Task: estimate the DFT-PBE result for TaMo2 (space group I4/mmm) (on the lattice of WMo2).
Answer: bulk modulus K 280 GPa

In experiments on SrSe (Fm-3m), the smallest direct gap is 4.47 eV (NaCl structure, 2 K, at X).
Task: estimate the HSE06@PBE result for rock-salt SrSe (space group Fm-3m).
Answer: calculated smallest valence-to-conduction band gap at the same k-point 3.717 eV

Q: What does DFT-r2SCAN give for RhCuAl (space group F-43m)?
A: The D(E) averaged from about 0.2 eV below to about 0.2 eV above E$_F$ is 0.428 states/eV per atom, the mean Fermi velocity ⟨v$_F$⟩ is 6.078 10⁵ m/s, the G$_H$ is 5.24 GPa, the Hill-averaged Young's modulus is 15.54 GPa, the single-crystal elastic constant C11 is 159.9 GPa and the single-crystal elastic constant C12 is 144.6 GPa.

Task: estimate the PET-OMAD-S (machine-learned potential) result for layered α-lithium metaaluminate (remark: without LO-TO splitting).
Answer: ω$_{max}$(Γ) 690 cm-1

Q: What does DFT (LDA) give for lithium zirconium nitride (space group P$\bar{3}$m1, #164) (+1.6% biaxial strain in the (0001) plane)?
A: The average volume per atom is 10.0 Å³ per atom.

Task: estimate the DFT-PBEsol result for Al2PAs (space group P-4m2).
Answer: Debye temperature Θ$_D$ from the average sound velocity 443.9 K

Task: estimate the DFT-PBEsol result for Ag$_2$ZnZr (space group Fm$\bar{3}$m, #225).
Answer: ρ 8.988 g/cm3, average nearest-neighbour interatomic distance 2.816 Å, lattice parameter a 6.504 Å and average nearest-neighbor distance at the 8-coordinate Ag site 2.816 Å

Task: estimate the PET-OMat-S (machine-learned potential) result for AlB2-type magnesium diboride (space group P6/mmm, #191) (at 20 GPa) (remark: without LO-TO splitting).
Answer: ω$_{max}$(Γ) 747 cm-1

In experiments on LiCl (Fm-3m) at ambient pressure, the C11 is 49.4 GPa (300 K) and the C44 is 24.95 GPa (single crystal, 295 K). In experiments on LiCl (NaCl structure, Fm-3m) at ambient pressure, the Young's modulus is 47.97 GPa (polycrystal, 298 K, Voigt-Reuss-Hill average of single-crystal constants, from single-crystal elastic constants) and the C12 is 22.8 GPa (single crystal, 298 K, adiabatic, ultrasonic). In experiments on LiCl (rock salt, Fm-3m) at ambient pressure, the shear modulus is 20.04 GPa (300 K, Hill average of single-crystal constants, ultrasonic pulse) and the Poisson's ratio is 0.217 (300 K, Hill average of measured single-crystal constants, ultrasonic pulse).
Q: What does PET-OMAD-S (machine-learned potential) give for rock-salt lithium chloride (space group Fm$\bar{3}$m, #225) (at 2.5 GPa)?
A: The G$_H$ is 26.22 GPa, the Hill-averaged Young's modulus is 65.32 GPa, the single-crystal elastic constant C11 is 80.77 GPa, the single-crystal elastic constant C12 is 23.82 GPa, the single-crystal elastic constant C44 is 24.82 GPa and the polycrystalline Poisson's ratio ν (Hill average) is 0.246.

Q: What does WC give for CNNaO (space group R3m, #160) (+2.4% biaxial strain in the (0001) plane, other dimensions held)?
A: The strain energy is 1.599 meV atom⁻¹ and the direction-averaged in-plane stress σ$_{ip}$ (positive for tension) is 0.961 GPa.

Q: What does MACE-MPA-0 (machine-learned potential) give for NiAs-type PtSb (space group P6$_3$/mmc, #194)?
A: The G$_H$ is 30.92 GPa, the Hill-averaged Young's modulus is 85.45 GPa, the single-crystal elastic constant C11 is 159.8 GPa, the single-crystal elastic constant C12 is 104.9 GPa, the single-crystal elastic constant C13 is 83.47 GPa and the single-crystal elastic constant C33 is 224.3 GPa.

Task: estimate the WC result for AuLuSn (space group F$\bar{4}$3m, #216).
Answer: D(E) averaged from about 0.2 eV below to about 0.2 eV above E$_F$ 0.071 states/eV per atom

Task: estimate the DFT (LDA) result for khatyrkite (Al$_2$Cu).
Answer: D(E) averaged from about 0.2 eV below to about 0.2 eV above E$_F$ 0.330 states/eV per atom

Task: estimate the DFT (LDA) result for PbSb2O6 (space group P-31m).
Answer: conduction-band effective mass 0.40 m_0

In the lab, unstrained InN (P63mc) shows a volume of 15.39 Å³/atom (diffraction).
Task: estimate the GFN1-xTB (tight binding) result for indium(III) nitride (+3.6% uniaxial strain along [11-20]).
Answer: average volume per atom 17.7 Å³ per atom

As measured, ZnSe (F-43m) has a volume of 22.55 Å³/atom (diffraction).
Q: What does DFT-PBEsol give for zinc-blende ZnSe (space group F-43m)?
A: The average volume per atom is 22.4 Å³ per atom.